{"compound": "LiCa2PSe", "space_group": "P4/mmm", "method": "r²SCAN", "unit-cell parameter a [Å]": 5.414, "lattice constant c [Å]": 4.469, "theoretical density [g/cc]": 2.497, "mean distance to the closest neighbouring atom [Å]": 2.679, "mean interatomic distance between phosphorus and its 2 nearest neighbouring atoms [Å]": 2.235}
{"compound": "HfTiN2S", "space_group": "I4mm", "method": "HSE", "unit-cell parameter a [Å]": 3.872, "lattice constant c [Å]": 12.14, "theoretical density [g/cc]": 5.224, "mean distance to the closest neighbouring atom [Å]": 2.086, "mean interatomic distance between sulfur and its 2 nearest neighbouring atoms [Å]": 2.317}
{"compound": "SnGeO4", "space_group": "I-4m2", "system": "at 5 GPa", "method": "r²SCAN", "unit-cell parameter a [Å]": 3.834, "lattice constant c [Å]": 9.581, "theoretical density [g/cc]": 6.022, "mean distance to the closest neighbouring atom [Å]": 1.906, "shortest bond length from O to its first coordination sphere [Å]": 1.853, "distance from O to its farthest first-shell neighbor [Å]": 2.083}
{"compound": "Ag2In2SeS3", "space_group": "C2", "system": "+1.5% biaxial strain parallel to (001)", "method": "HSE", "unit-cell parameter a [Å]": 13.11, "unit-cell edge length b [Å]": 6.034, "lattice constant c [Å]": 5.902, "theoretical density [g/cc]": 4.968, "mean distance to the closest neighbouring atom [Å]": 2.525, "shortest bond length from S to its first coordination sphere [Å]": 2.490}
{"compound": "TaRhNi2", "space_group": "P4/mmm", "method": "r²SCAN", "unit-cell parameter a [Å]": 3.693, "lattice constant c [Å]": 3.774, "theoretical density [g/cc]": 12.94, "mean distance to the closest neighbouring atom [Å]": 2.611}
{"compound": "Ba2AuP", "space_group": "Fm-3m", "system": "+0.75% biaxial strain in the (111) plane", "method": "r²SCAN", "unit-cell parameter a [Å]": 7.905, "theoretical density [g/cc]": 6.760, "mean distance to the closest neighbouring atom [Å]": 3.390, "shortest bond length from Ba to its first coordination sphere [Å]": 3.389, "distance from Ba to its farthest first-shell neighbor [Å]": 3.434, "relative change in the (111) interplanar spacing [%]": -0.624}
{"compound": "AuCrS2", "space_group": "R-3m", "method": "HSE", "unit-cell parameter a [Å]": 3.558, "lattice constant c [Å]": 21.28, "theoretical density [g/cc]": 6.687, "mean distance to the closest neighbouring atom [Å]": 2.326, "shortest bond length from Cr to its first coordination sphere [Å]": 2.402, "distance from Cr to its farthest first-shell neighbor [Å]": 2.402, "experiment": "a = 3.502, c = 21.531 Å (powder X-ray diffraction)"}
{"compound": "vanadium trialuminide", "space_group": "Pm-3m", "system": "P = 12 GPa", "method": "r²SCAN", "unit-cell parameter a [Å]": 3.771, "theoretical density [g/cc]": 4.085, "mean distance to the closest neighbouring atom [Å]": 2.666, "average of the 12 shortest interatomic distances from the V site [Å]": 2.666, "experiment": "VAl3 (I4/mmm) at ambient pressure: density 3.685 g/cm³ (X-ray)"}